HSE06+D3(BJ) gives Ti3S4Te2 in P-3m1 (-0.75% equibiaxial strain in (0001)) a theoretical Eg of 0.00 eV.
rev-vdW-DF2 predicts that ordered In0.875Ga0.125Se0.5S0.5 in P3m1 (+3% equibiaxial strain in (0001)) has an elastic strain energy of 11.27 meV atom⁻¹ and a mean in-plane normal stress in the tension-positive convention of 2.086 GPa.
HSE12s predicts that CoReAs2 in P63/mmc (remark: doubtful: it relaxed to a cell whose proportions differ from the given one's by over 8%) has a theoretical Eg of 0.00 eV.
HSE06 predicts that HgGa4As4S in R3m (+2.4% biaxial (10-10) strain at constant perpendicular cell length) has a theoretical Eg of 0.70 eV.
MACE-MPA-0 (machine-learned potential) gives ordered Na0.5Li0.5VSe1.5S0.5 in C2/m (+3% equibiaxial strain in (001)) a volume of 19.4 A^3/atom.
PBEsol gives Zr3Ta5N6 in C2/m (in the unit cell of Ta5Nb3N6) a theoretical Eg of 0.00 eV.
PBEsol gives CrAu4Mg3 in I4/mmm (remark: not the ground state) a volume of 16.9 A^3/atom.
PBEsol gives Ni2CuSn in P4/mmm a Debye temperature ΘD from the average sound velocity of 376.8 K.
rVV10 gives C10H14MgN4O8 in P-1 (-0.75% equibiaxial strain in (001)) a volume of 9.2 A^3/atom. Experiment gives unstrained C10H14MgN4O8 (P-1) a volume of 9.69 Å³/atom (293 K, diffraction).
PET-MAD-S 1.6 (machine-learned potential) gives CdHgZn2S4 in I-42m a bulk modulus of 66 GPa.
MACE-MPA-0 (machine-learned potential) predicts that LiNa2AgO2 in I4/mmm has a volume of 15.6 A^3/atom.
rSCAN gives ordered WSe0.25Te1.75 in P3m1 (remark: doubtful: it includes the strain energy of another functional's geometry) a heat of formation of -0.14 eV atom⁻¹.
PBEsol gives TiAuNiGa in F-43m a heat of formation of -0.40 eV atom⁻¹.
PET-MAD-S 1.6 (machine-learned potential) predicts that WMo2NbO8 in P2/m has a VRH shear modulus G of 116.9 GPa, an isotropic Young's modulus in the Voigt–Reuss–Hill (VRH) scheme of 304.6 GPa, a Voigt-Reuss-Hill Poisson ratio ν_VRH of 0.303, a polycrystalline longitudinal sound velocity of 7.485 km s⁻¹, an aggregate shear-wave velocity VS of 3.977 km s⁻¹ and a Debye temperature ΘD from the average sound velocity of 591.8 K.
PBEsol+SOC gives RbIrAsO6 in P312 a net spin moment of 0.11 μ_B/atom.
r²SCAN gives Ni2Pd4Cu3In3 in P3m1 (at 9 GPa) a lattice constant a of 4.291 Å, a lattice parameter c of 10.50 Å, a theoretical density of 10.69 g/cm³, a mean distance to the closest neighbouring atom of 2.544 Å, a minimum first-shell coordination distance d_min of Pd of 2.536 Å and a maximum distance from Pd to its first-shell neighbors of 3.174 Å.
r2SCAN+D3(BJ) predicts that MgAs4Se8 in C2/m (remark: doubtful: the cells may differ in a second way, such as a distortion that only some of them made, so their differences needn't come from the stated change) has a heat of formation of -0.17 eV atom⁻¹.
HSE06 predicts that RbKNaSb in P63mc has a theoretical density of 2.806 g/cm³, a mean distance to the closest neighbouring atom of 3.498 Å, a lattice constant a of 5.675 Å, a lattice parameter c of 11.43 Å and a shortest interatomic distance involving Na of 3.276 Å.
PBEsol predicts that KLi2LaBr6 in R3 has a heat of formation of -1.87 eV atom⁻¹.
MACE-MPA-0 (machine-learned potential) predicts that ordered RuIn0.2Al0.8 in P4/mmm (remark: without LO-TO splitting) has a highest optical phonon frequency at Γ of 307 cm⁻¹.
PBEsol gives Na4LiI5 in R-3m a volume of 31.4 A^3/atom.
HSE06 predicts that Y3Ru2Zn4 in C2/m (+1% biaxial strain in the (001) plane) has a theoretical Eg of 0.00 eV.
PBEsol gives Mo6Co7 in R-3m (at 4.5 GPa) a volume of 12.1 A^3/atom. As measured, Mo6Co7 (R-3m) at ambient pressure has a volume of 12.90 Å³/atom (diffraction).
HSE06 predicts that CaScAgTe3 in Cmcm (on the lattice of SrScAgTe3) has a theoretical min. direct gap of 1.239 eV.
MACE-MPA-0 (machine-learned potential) predicts that SrHg3Ga in I4mm has a heat of formation of -0.32 eV atom⁻¹.
MACE-MPA-0 (machine-learned potential) predicts that LuCoGa5 in P4/mmm (-1.6% axial strain in the [110] direction) has an elastic strain energy of 1.638 meV atom⁻¹ and a σ (uniaxial, tension positive) of -1.961 GPa.
LDA gives In2ZnN in Cmcm (+3% uniaxial strain along [100]) an electronic density of states near the Fermi level (within about 0.2 eV) of 0.233 states/eV per atom.
MACE-MPA-0 (machine-learned potential) gives TiPt2Al5 in I4/mmm a bulk modulus of 114 GPa.
HSE06 predicts that lead zirconate in Amm2 (+3% [100]/[010] shear strain) has an electron band mass of 0.35 mₑ.
r²SCAN predicts that ZrSiO4 in R-3m has a theoretical density of 5.383 g/cm³, a mean distance to the closest neighbouring atom of 1.939 Å, a lattice constant a of 3.574 Å, a lattice parameter c of 15.34 Å and a mean bond length between the Si site and its 8 nearest neighbours of 2.024 Å. Measurements on ZrSiO4 (zircon, I41/amd) find a density of 4.68 g/cm³ (298 K, approximate).
r²SCAN predicts that N-niobium pentoxide in C2/m (-3.6% equibiaxial strain in (001)) (remark: doubtful: the cell isn't fully relaxed) has an electron band mass of 0.89 mₑ. Experimentally, Nb2O5 (α) has an electron mass of 4 m_e (oxygen-deficient, n-type, Seebeck effect).
PBEsol predicts that SrCo2GeP in Fmm2 (Fmm2 order) has a volume of 16.2 A^3/atom.